SCAN gives CsCl-type CsI in Pm-3m (-2.4% biaxial strain in the (110) plane) a volume of 47 Å³/atom. Experimentally, unstrained CsI (Pm-3m) has a volume of 47.62 Å³/atom (diffraction).
PET-OMat-S (machine-learned potential) gives TeMoO$_{6}$ in P4/mmm (pressure: 20 GPa) a volume of 13 Å³/atom.
BLYP gives GaC in P6$_{3}$/mmc a volume of 14 Å³/atom.
CHGNet 0.3.0 (machine-learned potential) predicts that Co$_{3}$Ni$_{3}$PdZn in P4mm has a volume of 12 Å³/atom.
DFT (PBEsol) predicts that barium peroxide (BaO$_{2}$) in I4$_{1}$/amd (remark: doubtful) has a volume of 24 Å³/atom. When BaO2 (I4/mmm) is measured, the volume is 16.52 Å³/atom (diffraction).
rev-vdW-DF2 predicts that Pt3TeSSe4 in Cm (1 GPa) has a volume of 21 Å³/atom.
DFT (PBE) gives MgRhAs$_{2}$ in R3m a volume of 24 Å³/atom.
DFT (r2SCAN) predicts that PtMn in R-3m (remark: not the ground state) has a volume of 15 Å³/atom. Experimentally, PtMn (P4/mmm) has a volume of 13.79 Å³/atom (diffraction).